First-principles data

MgCdTe2 in R3m, -1% biaxial strain in the (0001) plane by PBEsol -> volume 33 Å³/atom
Sb2OSe2 in No. 129 by PBE+D3(BJ) -> volume 22 Å³/atom
Fe7Mn in No. 65, +1% equibiaxial strain in (010) by MEAM (force field) -> volume 12 Å³/atom
wurtzite aluminum nitride in No. 186 by PW91 -> volume 11 Å³/atom; vs measured: volume = 10.43 Å³/atom (diffraction)
In2AlN2Sb in Imm2 by PBE -> volume 20 Å³/atom
ordered Mg0.5Zn0.5Te in No. 156, -2.4% equibiaxial strain in (0001) by PBE+D3 -> volume 30 Å³/atom
Mn3ZnMgLiO8 in No. 160, -0.75% equibiaxial strain in (0001) by PBEsol -> volume 10 Å³/atom
ordered WSi0.5Ge0.5 in No. 12 by optB88-vdW -> volume 15 Å³/atom
ScGe2NbO8 in No. 82 by PBEsol -> volume 10 Å³/atom
BaSrCu2O4 in Amm2, -0.8% uniaxial strain along [100] by PBE -> volume 16 Å³/atom
SnGeSi2O8 in No. 5, +1.2% equibiaxial strain in (100) by PBE -> volume 17 Å³/atom
NaLiI6O16 in P-4, +1.6% biaxial strain in the (100) plane by PBE (remark: doubtful: the cells may differ in a second way, such as a distortion that only some of them made, so their differences needn't come from the stated change) -> volume 17 Å³/atom
Sc2Ge2Se5 in P-3m1 by r2SCAN+rVV10 -> volume 23 Å³/atom
Ga5Co2Ru3 in No. 166, +3% equibiaxial strain in (0001) by PBE -> volume 14 Å³/atom
germanium (Ge) in No. 194 by PET-OMat-S (machine-learned potential) -> volume 19 Å³/atom; vs measured: Ge (Fd-3m): volume = 22.64 Å³/atom (298 K, diffraction)
VTa3O10 in No. 6 by r2SCAN+D3(BJ) -> volume 13 Å³/atom
ordered Si0.5Ge0.5 in No. 51 by PBEsol -> volume 21 Å³/atom
CsLuC2O6 in C2/c, -2% uniaxial strain along [100] by PET-OMat-S (machine-learned potential) -> volume 16 Å³/atom
PdNi3Ge2Si2 in Pm by PET-OMat-S (machine-learned potential) -> volume 14 Å³/atom
HgCd4Se2Te3 in No. 44, -1% equibiaxial strain in (100) by r2SCAN -> volume 32 Å³/atom
MgVB3O7 in Cmme by PBE+U -> volume 9 Å³/atom
NaSb in No. 194, atoms initially in the NiAs-type arrangement by optB88-vdW -> volume 29 Å³/atom; vs measured: NaSb (P21/c): volume = 29.80 Å³/atom (diffraction)
InGa5P5As in P3m1 by PBE -> volume 22 Å³/atom
ordered GaP0.25As0.75 in No. 8 by SevenNet-0 (machine-learned potential) -> volume 23 Å³/atom
Sr2SnZrO6 in P4/mmm, at 9 GPa by PBEsol -> volume 13 Å³/atom
V2MnO4 in No. 227 by CHGNet 0.3.0 (machine-learned potential) -> volume 12 Å³/atom; vs measured: volume = 11.04 Å³/atom (diffraction)
ordered W0.5Mo0.5Al5 in No. 149, at a pressure of 4 GPa by r2SCAN -> volume 15 Å³/atom
FeNa5F8 in No. 166 by PBE+U -> volume 15 Å³/atom
C in R-3m by rVV10 -> volume 9 Å³/atom; vs measured: C (Fd-3m): volume = 5.67 Å³/atom (323 K, diffraction)
Co3NiSi4 in R3, -1% biaxial strain in the (0001) plane by PBEsol -> volume 11 Å³/atom
AgNbSr2O6 in No. 225 by PBE -> volume 14 Å³/atom
SnInBr3 in No. 62 by PBEsol -> volume 32 Å³/atom